1. W₂HgMgO₈ in P2, no. 3: HSE06@PBE calculated band-gap energy 4.02 eV
2. rhombohedral TiBaO₃: GW (G0W0@LDA) calculated band-gap energy 3.98 eV; vs measured: TiBaO3 (P4mm): band gap = 3.3 eV (n-type)
3. willemite-II Si₃N₄, under uniaxial strain of +3% in the [001] direction, other dimensions fixed: GGA-PBE calculated band-gap energy 3.90 eV; vs measured: unstrained Si3N4 (amorphous): band gap = 5.0 eV (298 K)
4. Mo₃WS₆Se₂ in Pm, no. 6: WC calculated band-gap energy 0.82 eV
5. Na2SnSe3 in P-1: HSE06@PBE calculated band-gap energy 1.97 eV
6. Ga₂B₂N₃P in Pmm2, no. 25: rev-vdW-DF2 calculated band-gap energy 1.27 eV
7. antiperovskite InLa₃N, ε_biax = -2% in the (001) plane: optB88-vdW calculated band-gap energy 0.00 eV
8. Ge₂Si₅C₅ in P3m1, no. 156: r²SCAN calculated band-gap energy 0.00 eV
9. TlTaS3 in Pnma: GGA-PBEsol calculated band-gap energy 0.48 eV; vs measured: band gap = 0.78 eV (chain structure of edge-sharing double octahedra, powder, optical measurement)
10. SnGeSb2TeSe4 in Cm: r²SCAN (remark: doubtful: the gap is so narrow that the bands may be crossed or inverted) calculated band-gap energy 0.07 eV
11. V₂CdO₆ in Fm3̄m, no. 225, pressurized to 10 GPa: HSEsol calculated band-gap energy 0.94 eV
12. W3TaGeSi7 in Cm: optB88-vdW calculated band-gap energy 0.00 eV